- ZnMnO₂ (Pmc2₁), -2% biaxial strain in the (001) plane: rigid-ion Morse (force field) V/N 12.5 Å³/atom
- SnHf₂Ba₃O₉ (P4/mmm): DFT-PBE V/N 14.8 Å³/atom
- Ba3Cr4O9 (R-3): DFT-r2SCAN maximum local spin moment 2.820 Bohr magnetons
- hcp Ir (P63/mmc): DFT (LDA) density of states within about 0.2 eV of the Fermi energy 1.122 states/eV per atom, average electron speed at the Fermi level 5.633 10⁵ m/s
- AlInTe₂ (R-3m): DFT-PBE formation energy from the elements -0.30 eV/atom
- CuLi₃B₄C₄ (P2/m), -1.5% uniaxial strain along [001]: PBEsol0 (remark: doubtful: the step to a band edge, which was taken from another method's bands, may not hold here) theoretical E_gap 1.18 eV
- barium monogermanide (Cmcm): DFT-PBEsol V/N 31.9 Å³/atom; vs expt.: volume 32.45 Å³/atom (diffraction)
- t-zirconium dioxide: SevenNet-0+D3(BJ) (machine-learned potential) energy relative to the fluorite phase -17.47 meV atom⁻¹
- GaAg₆Sb (Pmm2), -2.25% uniaxial strain along [100], other dimensions held: DFT-r2SCAN ⟨dNN⟩ 2.860 Å, smallest first-neighbour distance of silver 2.829 Å, longest center-to-vertex distance in the Ag coordination polyhedron 3.200 Å
- GeSb₂SeTe₃, two-dimensional structure: DFT-PBEsol (remark: doubtful) CBM depth below vacuum 5.04 eV
- chalcopyrite zinc tin phosphide: DFT (LDA) harmonic mean of the directional hole effective masses 0.148 mₑ
- FeB-type TiSi (Pnma), +1% uniaxial strain along [100]: DFT-r2SCAN density of states within about 0.2 eV of the Fermi energy 0.286 states/eV per atom
- 1T-titanium diselenide: PBE+D3(BJ) wavenumber of the lowest-lying optical phonon at the Brillouin zone centre (negative if imaginary) 140.3 cm-1
- LiH2OCl (Cmcm), +0.75% biaxial strain in the (100) plane: DFT-PBE V/N 11.6 Å³/atom; vs expt.: unstrained LiH2OCl (Cmcm): volume 11.10 Å³/atom (diffraction)
- FeSr₂H₆ (Fm-3m): GW (G0W0 from PBE) theoretical E_gap 2.40 eV
- AlGa₂ScO₆ (R3): DFT-PBE theoretical smallest direct gap 3.780 eV